DFT results

Compound & Symmetry & Functional & Remark & Formation energy [eV atom⁻¹] & experiment \\
\hline
La4Sn2O & I4/mmm, No. 139 & HSE & doubtful: it includes the strain energy of another functional's geometry & -1.46 & - \\
Hf2SnV2Te10 & P-3m1, No. 164 & LDA & doubtful: it includes the strain energy of another functional's geometry & -0.39 & - \\
MgSnBi2 & I-42d, No. 122 & TPSS & - & 0.02 & - \\
Mn2FePtNi2 & P4mm & MS1 & doubtful: it includes the strain energy of another functional's geometry & -0.24 & - \\
MnNi2Al3 & P4/mmm & SevenNet-l3i5 (machine-learned potential) & not the ground state & -0.57 & - \\
SrLaZn2Si2 & P-3m1 & SevenNet-l3i5 (machine-learned potential) & - & -0.57 & - \\
Pd3In7 & Im-3m, No. 229 & PET-OMat-S (machine-learned potential) & - & -0.38 & formation enthalpy -430 kJ/mol, or -0.446 eV per atom (at 300 K, by direct drop calorimetry) \\
Fe2Pt3Ni2 & C2/m, No. 12 & optPBE-vdW & doubtful: it includes the strain energy of another functional's geometry & -0.10 & - \\
ordered RbKZnSn0.5Si0.5 & Amm2, No. 38 & GGA-PBEsol & - & -0.08 & - \\
pyrite-type SiO2 & Pa-3 & GGA-PBEsol & - & -2.47 & SiO2 (phase not stated): formation enthalpy -217.7 kcal/mol, or -3.147 eV/atom (298 K, crystalline) \\
Au4Cu3In & I4/mmm, No. 139 & r²SCAN & - & -0.08 & - \\
Ti2Nb6C4AsP3 & Cm, No. 8 & SevenNet-0 (machine-learned potential) & - & -0.84 & - \\
In2Ga3Al2As7 & R3m, No. 160 & HSE & - & -0.47 & - \\
Ba2Au4Zn3Ga & P-4m2, No. 115 & SCAN & doubtful: it includes the strain energy of another functional's geometry & -0.64 & - \\
Pb3SnS4 & C2/c & GGA-PBEsol & doubtful: it includes the strain energy of another functional's geometry & -0.60 & - \\
IrRu4Ag3 & P3m1 & PET-OMat-S (machine-learned potential) & - & 0.10 & - \\
Hg2Pt2Ga & Immm, No. 71 & GGA-PBEsol & - & -0.23 & - \\
Ta5VSi4 & P4/m, No. 83 & GGA-PBEsol & - & -0.60 & - \\
NiAgPt5 & R3m, No. 160 & r²SCAN & - & 0.01 & - \\
BaNaBiS3 & P21/m, No. 11 & GGA-PBEsol & - & -1.10 & - \\
Ag2Te3 & R-3m & LDA & - & 0.00 & - \\
HfPdNiAl & P63mc, No. 186 & SevenNet-0 (machine-learned potential) & - & -0.74 & - \\
ZnGeN2 & R3m & PET-OMAD-S (machine-learned potential) & - & -0.16 & - \\
BaGa2B2O7 & Cmcm & LDA & doubtful: it includes the strain energy of another functional's geometry & -2.60 & - \\